Calculated properties

formula & symmetry & case & theory & remark & result & expt. \\
\hline
KNa2NiO3 & Cmcm & - & PBE+U & - & magnetic moment 0.00 μB per atom & - \\
InGa₂Al₂As₅ & #160 & - & PBEsol & - & formation energy -0.32 eV per atom & - \\
antiperovskite Mn₃GaC & - & - & LDA & - & magnetic moment 0.83 μB per atom & saturation moment per atom = 0.852 μB (cubic perovskite, ferromagnetic cubic phase) \\
SiC & #187 & - & PBEsol & - & volume 10.6 Å³ per atom & SiC (R3m): volume = 10.33 Å³/atom (diffraction) \\
rocksalt AgF & - & - & BLYP & doubtful & density of states within about 0.2 eV of the Fermi level 0.086 states/eV per atom & - \\
GeSi15 & Amm2 & +1.5% biaxial strain in the (010) plane & GFN1-xTB (tight binding) & - & volume 22.6 Å³ per atom & - \\
HfGe2SiO8 & C222 & - & MACE-MPA-0 (machine-learned potential) & - & volume 11.1 Å³ per atom & - \\
SrCeO₃ & #156 & (0001) biaxial strain, ε = -2% & PBEsol0 & - & calculated band gap 4.36 eV & - \\
FeCo3PtNi3 & P4mm & -1% uniaxial strain along [001] & EAM (force field) & - & energy relative to the unstrained cell 0.196 meV/atom; uniaxial stress, positive in tension -0.534 GPa & - \\
Pb2HfTiO6 & P4mm & - & PBEsol & - & static dielectric constant 154.1 & - \\
PdNi₃Si₄ & #6 & - & PBE & - & formation energy -0.49 eV per atom & - \\
GeSSe & #156 & uniaxial strain ∥ [1-100]: +0.5% & PBE+D3(BJ) & without LO-TO splitting & highest zone-center phonon 349 cm⁻¹ & - \\
Sb₃AlAs₄ & #25 & - & SevenNet-l3i5 (machine-learned potential) & - & formation energy -0.05 eV per atom & - \\
perovskite BaSnO₃ & - & - & PBE & - & calculated band gap 0.35 eV & band gap = 3.1 eV (perovskite) \\
SrBa₂F₆ & #164 & [0001], [11-20] shear strain component = +3.38% & r2SCAN & doubtful & hole mass (harmonic mean over directions) 5.598 m_e & - \\
InScSe₃ & #194 & - & PBEsol & - & formation energy -0.94 eV per atom & - \\
Zn₆SeSTe₄ & #143 & - & SevenNet-l3i5 (machine-learned potential) & - & bulk modulus 48 GPa & - \\
TiSiC₂ & #156 & - & PBE & - & lattice constant a 3.205 Å; lattice constant c 15.96 Å; density 3.508 g/cm³; mean distance to the nearest neighbour 1.946 Å & - \\
ZrGeSi₂O₈ & #10 & - & PBE0@PBE & - & calculated band gap 4.17 eV & - \\
CuRhAl & P3m1 & - & MACE-MPA-0 (machine-learned potential) & - & formation energy -0.29 eV per atom & - \\
Co₇Ni & #25 & (001) biaxial strain, ε = +0.75% & PET-OMat-S (machine-learned potential) & - & energy relative to the unstrained cell 1.250 meV/atom; mean in-plane stress, positive in tension 2.466 GPa & - \\
CrTaS₄ & #187 & at 0.5 GPa & LDA (VWN) & - & density of states within about 0.2 eV of the Fermi level 0.435 states/eV per atom & - \\
GaSe & - & sheet, +2.4% biaxial strain in its plane & HSE06@PBE & - & calculated band gap 2.39 eV & - \\
Zn3InAlO6 & R3m & -0.5% biaxial strain in the (0001) plane & r2SCAN & doubtful: two programs disagree under PBEsol & lattice constant c 41.54 Å & - \\
Fe₃N₄ & #227 & - & RPBE & doubtful: it includes the strain energy of another functional's geometry & formation energy 0.44 eV per atom & - \\
HfZr2O6 & Immm & at 3 GPa & PBEsol & - & longest distance from Zr to its first shell of neighbours 2.188 Å; change in volume -1.114 % & - \\
Ga₈As₇P & #156 & - & r2SCAN & - & lowest optical phonon at the zone centre (negative if imaginary) 32.27 cm⁻¹ & - \\
KTaO3 & Pm-3m & - & r2SCAN & - & electron effective mass 0.42 electron masses & electron mass = 0.8 m_e (perovskite, density-of-states, Seebeck coefficient) \\
Mg12NdFe12Ag4 & R3m & - & PBE & - & lattice constant a 13.95 Å; lattice constant c 8.591 Å & - \\
SiSn & #166 & - & PBE & - & volume 27.7 Å³ per atom & - \\
CdHgS2 & P3m1 & - & HSE06@PBE & - & calculated band gap 1.14 eV & - \\
Ba₂BiTaO₆ & #25 & - & PBE & doubtful: it includes the strain energy of another functional's geometry & formation energy -2.45 eV per atom & - \\